DFT results

| formula | symmetry | case | theory | result | experimental value |
|---|---|---|---|---|---|
| rocksalt MgSe | Fm$\bar{3}$m, cubic | - | GGA-PBEsol | Poisson's ratio (Voigt–Reuss–Hill average) 0.222; longitudinal sound velocity v$_{l}$ (polycrystalline) 5.414 km s⁻¹; v$_{t}$ (polycrystal) 3.236 km s⁻¹; Debye characteristic temperature from elastic data 391.2 K | - |
| AsCa$_{3}$Cl$_{3}$ | Pm$\bar{3}$m, cubic | at the lattice parameters of Ca$_{3}$PCl$_{3}$ | GGA-PBEsol | Poisson's ratio (Voigt–Reuss–Hill average) 0.245; longitudinal sound velocity v$_{l}$ (polycrystalline) 5.534 km s⁻¹; v$_{t}$ (polycrystal) 3.215 km s⁻¹; Debye characteristic temperature from elastic data 361.2 K | - |
| FK | Fm$\bar{3}$m, cubic | - | GGA-PBEsol | Poisson's ratio (Voigt–Reuss–Hill average) 0.272; longitudinal sound velocity v$_{l}$ (polycrystalline) 4.754 km s⁻¹; v$_{t}$ (polycrystal) 2.659 km s⁻¹; Debye characteristic temperature from elastic data 333.0 K | Poisson's ratio = 0.275 (NaCl structure, polycrystal, 298 K, Voigt-Reuss-Hill average of single-crystal constants, from single-crystal elastic constants), longitudinal speed of sound = 4.63 km/s (NaCl structure, polycrystal, derived from elastic constants and density, VRH average), transverse speed of sound = 2.548 km/s (NaCl structure, polycrystal, derived from elastic constants and density, VRH average), Debye temperature = 336 K (calorimetric, low-temperature limit) |
| rocksalt AgBr | - | - | PET-OMAD-S (machine-learned potential) | Poisson's ratio (Voigt–Reuss–Hill average) 0.413; longitudinal sound velocity v$_{l}$ (polycrystalline) 3.045 km s⁻¹; v$_{t}$ (polycrystal) 1.172 km s⁻¹; Debye characteristic temperature from elastic data 139.4 K | Poisson's ratio = 0.398 (rock salt, 298 K, Hill average of single-crystal constants, ultrasonic pulse), longitudinal speed of sound = 3.06 km/s (low temperature, LA phonon velocity near zone centre), Debye temperature = 140 K (calorimetric) |
| galena (PbS) | - | - | GGA-PBEsol | Poisson's ratio (Voigt–Reuss–Hill average) 0.267; longitudinal sound velocity v$_{l}$ (polycrystalline) 3.676 km s⁻¹; v$_{t}$ (polycrystal) 2.072 km s⁻¹; Debye characteristic temperature from elastic data 232.7 K | Poisson's ratio = 0.28 (rock salt, ultrasonic sound velocity), longitudinal speed of sound = 3450 m/s (300 K, ultrasonic pulse-echo), transverse speed of sound = 1900 m/s, or 1.9 km/s (300 K, ultrasonic pulse-echo), Debye temperature = 228 K |
| FLi | Fm$\bar{3}$m, cubic | - | GGA-PBEsol | Poisson's ratio (Voigt–Reuss–Hill average) 0.209; longitudinal sound velocity v$_{l}$ (polycrystalline) 7.382 km s⁻¹; v$_{t}$ (polycrystal) 4.477 km s⁻¹; Debye characteristic temperature from elastic data 735.9 K | Poisson's ratio = 0.214, longitudinal speed of sound = 7.149 km/s (NaCl structure, polycrystal, derived from elastic constants and density, VRH average), transverse speed of sound = 4.308 km/s (rock salt, 298 K, adiabatic, Hill average from single-crystal constants, ultrasonic pulse), Debye temperature = 736 K (calorimetric) |
| half-Heusler NiSnTi | - | - | PET-OMAD-S (machine-learned potential) | Poisson's ratio (Voigt–Reuss–Hill average) 0.268; longitudinal sound velocity v$_{l}$ (polycrystalline) 5.412 km s⁻¹; v$_{t}$ (polycrystal) 3.048 km s⁻¹; Debye characteristic temperature from elastic data 393.7 K | Poisson's ratio = 0.271 (half-Heusler, polycrystal, hot-pressed), Debye temperature = 417 K (calorimetric, low-temperature specific heat) |
| diamond (C) | - | - | PET-OMAD-S (machine-learned potential) | Poisson's ratio (Voigt–Reuss–Hill average) 0.095; longitudinal sound velocity v$_{l}$ (polycrystalline) 17.21 km s⁻¹; v$_{t}$ (polycrystal) 11.51 km s⁻¹; Debye characteristic temperature from elastic data 2108 K | Poisson's ratio = 0.07 (diamond, 298 K), longitudinal speed of sound = 18.15 km/s (295 K, Voigt-Reuss-Hill average of measured elastic constants), transverse speed of sound = 12300 m/s (diamond), Debye temperature = 1860 K (diamond, 3-layer polytype, calorimetric, fitted where Cm = half of 3R) |
| cubic Mg$_{2}$Sn | - | - | PET-OMAD-S (machine-learned potential) | Poisson's ratio (Voigt–Reuss–Hill average) 0.292; longitudinal sound velocity v$_{l}$ (polycrystalline) 4.533 km s⁻¹; v$_{t}$ (polycrystal) 2.455 km s⁻¹; Debye characteristic temperature from elastic data 277.1 K | Debye temperature = 240 K |
| rock-salt NaCl | Fm-3m | - | GGA-PBEsol | Poisson's ratio (Voigt–Reuss–Hill average) 0.257; longitudinal sound velocity v$_{l}$ (polycrystalline) 4.641 km s⁻¹; v$_{t}$ (polycrystal) 2.655 km s⁻¹; Debye characteristic temperature from elastic data 314.0 K | Poisson's ratio = 0.252 (rock salt, 295 K, Hill average of measured single-crystal constants, ultrasonic pulse), longitudinal speed of sound = 4580 m/s, or 4.58 km/s (rock salt, 283 K, natural rock salt sample), transverse speed of sound = 2.63 km/s (halite, isotropic polycrystalline average), Debye temperature = 308 K (calorimetric) |
| AuCu3-type YIn3 | Pm-3m | - | GGA-PBEsol | Poisson's ratio (Voigt–Reuss–Hill average) 0.291; longitudinal sound velocity v$_{l}$ (polycrystalline) 3.697 km s⁻¹; v$_{t}$ (polycrystal) 2.007 km s⁻¹; Debye characteristic temperature from elastic data 231.7 K | - |
| diamond-cubic Ge | Fd$\bar{3}$m, cubic | - | GGA-PBEsol | Poisson's ratio (Voigt–Reuss–Hill average) 0.212; longitudinal sound velocity v$_{l}$ (polycrystalline) 4.986 km s⁻¹; v$_{t}$ (polycrystal) 3.013 km s⁻¹; Debye characteristic temperature from elastic data 349.5 K | Poisson's ratio = 0.278 (close to -s12/s11, cube-axis value), longitudinal speed of sound = 5.41 km/s, transverse speed of sound = 3.207 km/s (cubic, 0 K), Debye temperature = 360 K (diamond, mean value) |
| cubic BaF2 | Fm-3m | - | PET-OMAD-S (machine-learned potential) | Poisson's ratio (Voigt–Reuss–Hill average) 0.344; longitudinal sound velocity v$_{l}$ (polycrystalline) 4.318 km s⁻¹; v$_{t}$ (polycrystal) 2.108 km s⁻¹; Debye characteristic temperature from elastic data 262.1 K | Poisson's ratio = 0.309 (fluorite, 298 K, Hill average, pulse superposition), longitudinal speed of sound = 4.35 km/s (fluorite, polycrystal), transverse speed of sound = 2.284 km/s (fluorite, 298 K, Hill average, pulse superposition), Debye temperature = 283 K (cubic) |
| rock-salt NaF | Fm-3m | - | GGA-PBE | Poisson's ratio (Voigt–Reuss–Hill average) 0.231; longitudinal sound velocity v$_{l}$ (polycrystalline) 5.633 km s⁻¹; v$_{t}$ (polycrystal) 3.330 km s⁻¹; Debye characteristic temperature from elastic data 465.8 K | Poisson's ratio = 0.236 (NaCl structure, polycrystal, 298 K, Voigt-Reuss-Hill average of single-crystal constants, from single-crystal elastic constants), longitudinal speed of sound = 5.666 km/s (isotropic speed), transverse speed of sound = 3.323 km/s (NaCl structure, polycrystal, derived from elastic constants and density, VRH average), Debye temperature = 473 K (298 K, from elastic constants) |
| rocksalt AgCl | Fm$\bar{3}$m, cubic | - | PET-OMAD-S (machine-learned potential) | Poisson's ratio (Voigt–Reuss–Hill average) 0.429; longitudinal sound velocity v$_{l}$ (polycrystalline) 3.296 km s⁻¹; v$_{t}$ (polycrystal) 1.163 km s⁻¹; Debye characteristic temperature from elastic data 144.6 K | Poisson's ratio = 0.41 (cerargyrite), longitudinal speed of sound = 3.132 km/s (rock salt, 293 K, Hill average of single-crystal constants, ultrasonic pulse), transverse speed of sound = 1.206 km/s (rock salt, 300 K, Hill average of single-crystal constants, ultrasonic pulse), Debye temperature = 183 K (298 K, calorimetric, room temperature fit) |
| rocksalt NSc | Fm$\bar{3}$m, cubic | - | GGA-PBEsol | Poisson's ratio (Voigt–Reuss–Hill average) 0.191; longitudinal sound velocity v$_{l}$ (polycrystalline) 9.979 km s⁻¹; v$_{t}$ (polycrystal) 6.165 km s⁻¹; Debye characteristic temperature from elastic data 905.3 K | Debye temperature = 721 K |
| cubic AsB | F$\bar{4}$3m, cubic | - | GGA-PBEsol | Poisson's ratio (Voigt–Reuss–Hill average) 0.152; H$_{V}$ (empirical estimate) 19.30 GPa; longitudinal sound velocity v$_{l}$ (polycrystalline) 7.720 km s⁻¹; v$_{t}$ (polycrystal) 4.947 km s⁻¹; Debye characteristic temperature from elastic data 677.3 K | Poisson's ratio = 0.22 (cubic), microindentation hardness = 19 GPa (sphalerite, approximate value), Debye temperature = 668 K (single crystal, calorimetric, low-temperature heat capacity) |
| gamma-CuBr | F-43m | at 2 GPa | GGA-PBEsol | Poisson's ratio (Voigt–Reuss–Hill average) 0.417; longitudinal sound velocity v$_{l}$ (polycrystalline) 3.776 km s⁻¹; v$_{t}$ (polycrystal) 1.425 km s⁻¹; Debye characteristic temperature from elastic data 174.1 K | CuBr (F-43m) at ambient pressure: longitudinal speed of sound = 3.33 km/s (single crystal, low temperature, resonant Brillouin scattering), Debye temperature = 207 K (300 K) |
| rocksalt SrTe | Fm$\bar{3}$m, cubic | - | GGA-PBEsol | Poisson's ratio (Voigt–Reuss–Hill average) 0.245; longitudinal sound velocity v$_{l}$ (polycrystalline) 3.620 km s⁻¹; v$_{t}$ (polycrystal) 2.102 km s⁻¹; Debye characteristic temperature from elastic data 210.2 K | - |
| Mg$_{3}$O$_{4}$Zn | Pm$\bar{3}$m, cubic | - | GGA-PBEsol | Poisson's ratio (Voigt–Reuss–Hill average) 0.228; longitudinal sound velocity v$_{l}$ (polycrystalline) 8.394 km s⁻¹; v$_{t}$ (polycrystal) 4.982 km s⁻¹; Debye characteristic temperature from elastic data 776.7 K | - |
| CuIrMoW | Pmm2, orthorhombic | - | GGA-PBEsol | Poisson's ratio (Voigt–Reuss–Hill average) 0.320; longitudinal sound velocity v$_{l}$ (polycrystalline) 5.391 km s⁻¹; v$_{t}$ (polycrystal) 2.773 km s⁻¹; Debye characteristic temperature from elastic data 382.8 K | - |
| rocksalt PbTe | - | - | GGA-PBEsol | Poisson's ratio (Voigt–Reuss–Hill average) 0.249; longitudinal sound velocity v$_{l}$ (polycrystalline) 3.124 km s⁻¹; v$_{t}$ (polycrystal) 1.806 km s⁻¹; Debye characteristic temperature from elastic data 185.3 K | Poisson's ratio = 0.26, longitudinal speed of sound = 2910 m/s (300 K, ultrasonic pulse-echo), transverse speed of sound = 1610 m/s (300 K, ultrasonic pulse-echo), Debye temperature = 136 K (from elastic constants, ultrasonic wave velocity) |
| HfPbPd | F$\bar{4}$3m, cubic | - | GGA-PBEsol | Poisson's ratio (Voigt–Reuss–Hill average) 0.315; longitudinal sound velocity v$_{l}$ (polycrystalline) 3.946 km s⁻¹; v$_{t}$ (polycrystal) 2.052 km s⁻¹; Debye characteristic temperature from elastic data 246.0 K | - |
| cubic perovskite CsCdF3 | Pm-3m | - | GGA-PBE | Poisson's ratio (Voigt–Reuss–Hill average) 0.307; longitudinal sound velocity v$_{l}$ (polycrystalline) 3.992 km s⁻¹; v$_{t}$ (polycrystal) 2.106 km s⁻¹; Debye characteristic temperature from elastic data 263.0 K | Poisson's ratio = 0.307 (cubic perovskite, 298 K, Hill average of single-crystal elastic constants, ultrasonic pulse), longitudinal speed of sound = 4.226 km/s (perovskite (cubic), 298 K, Hill average from single-crystal constants, ultrasonic pulse), Debye temperature = 284.2 K (perovskite (cubic), 298 K, from elastic constants, from room-temperature elastic constants, Hill average) |